Task: estimate the DFT-PBE result for Cr3AlN (space group Pm-3m) (lattice parameters set to Cr3GaN values).
Answer: average DOS within approximately ±0.2 eV of the Fermi level 1.104 states/eV per atom and largest atomic spin magnetic moment 0.000 μ_B

Task: estimate the DFT-PBE result for Ni2GeSi (space group P21/m) (under 7.5 GPa).
Answer: average DOS within approximately ±0.2 eV of the Fermi level 0.268 states/eV per atom

Task: estimate the DFT-PBE result for AlBP2 (space group C2/m).
Answer: average DOS within approximately ±0.2 eV of the Fermi level 0.258 states/eV per atom

Q: What does rev-vdW-DF2 give for PtGe (space group R-3m)?
A: The average DOS within approximately ±0.2 eV of the Fermi level is 0.495 states/eV per atom and the average Fermi velocity is 2.928 10⁵ m/s.

Task: estimate the LAK result for NiPt (space group I41/amd).
Answer: average DOS within approximately ±0.2 eV of the Fermi level 0.942 states/eV per atom, average Fermi velocity 3.177 10⁵ m/s, spin polarisation near the Fermi level -71.28 % and largest atomic spin magnetic moment 0.993 μ_B
Measurements on Ni0.5Pt0.5 (alloy, Fm-3m) find an ordered moment of 0.28 μB (for Ni, magnetic diffuse neutron scattering).

Q: What does optB88-vdW give for NbMoSe3Te (space group P3m1) (+2% (0001) biaxial strain)?
A: The average DOS within approximately ±0.2 eV of the Fermi level is 0.566 states/eV per atom, the total energy per atom referenced to zero strain is 9.503 meV atom⁻¹ and the average in-plane normal stress (+ tensile, − compressive) is 3.296 GPa.

Q: What does DFT-PBEsol give for Ge2Si (space group I4/mmm) (remark: doubtful)?
A: The average DOS within approximately ±0.2 eV of the Fermi level is 0.431 states/eV per atom.

Q: What does SCAN give for rock-salt NbC (space group Fm-3m)?
A: The average DOS within approximately ±0.2 eV of the Fermi level is 0.359 states/eV per atom, the average Fermi velocity is 8.334 10⁵ m/s, the direction-averaged ω_p is 7.568 eV and the (ρλ)_avg over directions is 7.259 10⁻¹⁶ Ω m².

Task: estimate the DFT-PBE result for Fe3Ni3AlSb (space group Amm2) (-1.5% (001) biaxial strain).
Answer: average DOS within approximately ±0.2 eV of the Fermi level 0.750 states/eV per atom, spin polarisation near the Fermi level -23.70 % and largest atomic spin magnetic moment 2.006 μ_B

Task: estimate the DFT-PBEsol result for Pt2GeSi (space group Pmn21).
Answer: average DOS within approximately ±0.2 eV of the Fermi level 0.240 states/eV per atom

Task: estimate the DFT (r2SCAN) result for hcp Co.
Answer: average DOS within approximately ±0.2 eV of the Fermi level 0.728 states/eV per atom, spin polarisation near the Fermi level -68.56 % and largest atomic spin magnetic moment 1.897 μ_B
When Co (P63/mmc) is measured, the ordered moment is 1.72 μB (for Co, 0 K, neutron diffraction).

Q: What does DFT-PBE give for D023 HfAl3 (space group I4/mmm) (+3% equibiaxial strain in (110), other strain components zero)?
A: The average DOS within approximately ±0.2 eV of the Fermi level is 0.285 states/eV per atom, the total energy per atom referenced to zero strain is 24.13 meV atom⁻¹ and the average in-plane normal stress (+ tensile, − compressive) is 6.932 GPa.

Q: What does SCAN give for fcc Ca (under 4 GPa)?
A: The average DOS within approximately ±0.2 eV of the Fermi level is 1.105 states/eV per atom, the average Fermi velocity is 3.556 10⁵ m/s, the direction-averaged ω_p is 3.780 eV and the (ρλ)_avg over directions is 13.54 10⁻¹⁶ Ω m².

Task: estimate the DFT-PBE result for TaRhIr2 (space group P4/mmm).
Answer: average DOS within approximately ±0.2 eV of the Fermi level 0.392 states/eV per atom and average Fermi velocity 6.094 10⁵ m/s

Q: What does DFT-PBE give for TiWTe4 (space group P-6m2) (lattice parameters set to NbWTe4 values)?
A: The average DOS within approximately ±0.2 eV of the Fermi level is 0.328 states/eV per atom.

Q: What does rSCAN give for CuZnSe2 (space group Pmc21) (on the lattice of CuZnS2)?
A: The average DOS within approximately ±0.2 eV of the Fermi level is 0.509 states/eV per atom.